Computed values

[r2SCAN] LiSrGaN₂ [P2₁/c]: shear modulus = 70 GPa, Young's modulus = 168 GPa
[r2SCAN+rVV10] GeTe2 [Fdd2]: shear modulus = 10 GPa, Young's modulus = 25 GPa
[r2SCAN] stannite-type Cu₂HgSnTe₄: shear modulus = 20 GPa, Young's modulus = 54 GPa
[r2SCAN+rVV10] CsNa5Bi2 [P3m1]: shear modulus = 7 GPa, Young's modulus = 19 GPa
[r2SCAN] LaZn₁₁ [I4₁/amd]: shear modulus = 57 GPa, Young's modulus = 142 GPa
[PBEsol] W2C [P-31m]: shear modulus = 180 GPa, Young's modulus = 462 GPa; vs expt.: Young's modulus = 444 GPa (polycrystal, extrapolated to zero porosity from the density dependence)
[r2SCAN] LiPd2Cu [P4/mmm]: shear modulus = 45 GPa, Young's modulus = 121 GPa
[r2SCAN] KLaSi(CN₂)₄ [P2₁2₁2]: shear modulus = 19 GPa, Young's modulus = 50 GPa
[r2SCAN+rVV10] GaSiSe₃ [P-31m]: shear modulus = 19 GPa, Young's modulus = 50 GPa
[r2SCAN] Li₂BaGeTe₄ [I-42m]: shear modulus = 14 GPa, Young's modulus = 36 GPa
[r2SCAN+rVV10] BiMn₂O₆ [P-31m]: shear modulus = 90 GPa, Young's modulus = 229 GPa
[r2SCAN] V3Cr3Si2 [R32]: shear modulus = 151 GPa, Young's modulus = 375 GPa